Computed values

Compound	Space group	Functional	Result	lab value
antiperovskite tetrairon nitride	-	DFT (r2SCAN)	volume per atom 10.9 Å³ per atom	Fe4N (P-43m): volume 10.89 Å³/atom (diffraction)
Ir2Rh3La2B4	Fmmm	DFT (r2SCAN)	reflectivity for light of wavelength 450 nm 45 %; reflectivity for light of wavelength 550 nm 49 %; reflectivity for light of wavelength 633 nm 50 %; reflectivity for light of wavelength 650 nm 52 %	-